First-principles data

Q: What does DFT-PBE give for the (110) surface of Fe3Co2Pt [P4/mmm] (3.9 Å film)?
A: The surface energy is 2.15 J m⁻².

Q: What does HSE06@PBE give for a (1 1 0)-oriented theta-Al₂O₃ surface (8.6 Å thick)?
A: The calculated VBM–CBM gap is 4.95 eV.
Experimentally, bulk Al2O3 (θ, C2/m) has a band gap of 7.4 eV.

Q: What does DFT-PBEsol give for a (1 1 0)-oriented CoFe surface [#221] (7.7 Å thick) (remark: doubtful: the cells may differ in a second way, such as a distortion that only some of them made, so their differences needn't come from the stated change)?
A: The mean NN distance is 2.363 Å, the slab thickness d between the centres of the outermost atoms is 6.341 Å and the min. internuclear distance is 2.319 Å.

Task: estimate the optB86b-vdW result for a (1 0 1)-oriented CdIn₂Se₄ surface [#121] (5.3 Å thick).
Answer: ionization energy 5.95 eV

Q: What does DFT-PBE give for neutral antisite Ga on the Al sublattice (site 2 of 3) in ordered Ga₀.₅Al₁.₅O₃ [#146] (periodic cell with 70 atoms)?
A: The calculated largest spacing between adjacent energy levels near the Fermi level is 4.479 eV and the calculated HOMO-LUMO energy gap ΔE_HL is 4.479 eV.
Experiment gives Ga0.5Al1.5O3 (alloy, R-3c) a band gap of 7.88 eV (film, XPS energy-loss onset).

Task: estimate the WC result for hcp Re [#194] (remark: doubtful).
Answer: average Fermi velocity 5.023 10⁵ m/s

Q: What does DFT-PBE give for the (10-10) surface of wurtzite GaN [P63mc] (8.4 Å film)?
A: The ionization energy is 5.65 eV.
When GaN (P63mc) is measured, the ionisation energy is 7.5 eV (p-type; sum of electron affinity and band gap).

Task: estimate the DFT-PBE result for a neutral Hf vacancy (4-fold site) in ordered HfSn₀.₅Si₀.₅O₄ [#119] (24 atoms per supercell, pure elements as reference).
Answer: formation energy E_f 16.83 eV

Task: estimate the PW91 result for a neutral N vacancy (site 1 of 2) in beta-N₄Si₃ (periodic cell with 28 atoms) (remark: doubtful).
Answer: calculated largest spacing between adjacent energy levels near the Fermi level 2.284 eV
Experiment gives undoped N4Si3 (amorphous) a band gap of 5.0 eV (approximate value).

Task: estimate the DFT-PBE result for a slab model of the (101̄0) surface of CuSn (t ≈ 11 Å, outermost Sn atoms replaced with Al).
Answer: work function φ 4.13 eV

Task: estimate the DFT-PBEsol result for the (100) surface of Ru2NiSi6 [Immm] (3.9 Å film) (remark: doubtful: it includes the strain energy of another functional's geometry).
Answer: surface energy 1.46 J m⁻²

Task: estimate the DFT-PBEsol result for a (112̄0)-oriented C₂PbSi surface [#160] (6.8 Å thick).
Answer: mean NN distance 1.837 Å, slab thickness d between the centres of the outermost atoms 6.691 Å and min. internuclear distance 1.401 Å

Task: estimate the SevenNet-l3i5 (machine-learned potential) result for a neutral Al vacancy (site 2 of 2) in ordered Al₀.₅Ga₀.₅N [#156] (32 atoms per supercell, pure elements as reference).
Answer: formation energy E_f 9.04 eV

Task: estimate the DFT-PBE result for a freestanding sheet of NbS₂.
Answer: lattice parameter a 3.346 Å and out-of-plane distance between the outermost atoms 3.125 Å

Q: What does DFT-PBEsol give for a (101̄0)-oriented AlNZr₂ MAX phase surface (11.3 Å thick)?
A: The density of states N(E) averaged over approximately E_F ± 0.2 eV is 0.663 states/eV per atom.

Q: What does DFT-PBEsol give for a (0 1 0)-oriented ordered Hf₀.₈Zr₀.₂N surface [#71] (6.8 Å thick) (remark: doubtful: it includes the strain energy of another functional's geometry)?
A: The surface energy is 1.80 J m⁻².

Q: What does PET-OMAD-S (machine-learned potential) give for a (112̄0)-oriented CdP₂Sn surface [#160] (8.5 Å thick)?
A: The surface energy is 0.56 J m⁻².

Task: estimate the DFT-r2SCAN result for a substitutional Cd impurity at the Al site (site 1 of 2) in ordered In₀.₂₅Ga₀.₂₅Al₀.₅P [#160] (on 1 of 8 sublattice sites) (remark: doubtful: the moment doesn't fit the electron count, so bands are partly filled on this k-mesh).
Answer: calculated largest spacing between adjacent energy levels near the Fermi level 1.450 eV and calculated HOMO-LUMO energy gap ΔE_HL 0.000 eV

Task: estimate the DFT (LDA) result for a (0 1 0)-oriented AlIn₂P₂Sb surface [#44] (10.7 Å thick).
Answer: ionization energy 4.81 eV

Task: estimate the PBE+D3 result for a (1 0 0)-oriented ordered In₀.₆Ga₀.₄P surface [#119] (4.1 Å thick) (remark: doubtful: it includes the strain energy of another functional's geometry).
Answer: surface energy 0.66 J m⁻²

Task: estimate the HSEsol result for BiGeSbTe₄ [#160].
Answer: calculated VBM–CBM gap 0.60 eV
Experimentally, BiGeSbTe4 (trigonal, R-3m) has a band gap of 0.2 eV.

Task: estimate the DFT-PBE result for AgCl₄Li₂Na [#160] (remark: doubtful: it includes the strain energy of another functional's geometry).
Answer: ΔH_f -1.46 eV atom⁻¹

Task: estimate the DFT-PBEsol result for a (0001)-oriented hcp Sc surface (7.6 Å thick).
Answer: density of states N(E) averaged over approximately E_F ± 0.2 eV 2.595 states/eV per atom

Q: What does r2SCAN+D3(BJ)-ATM give for the (010) surface of BaZnF4 [Cmc21] (7.3 Å film)?
A: The E_vac − E_CBM is 2.24 eV.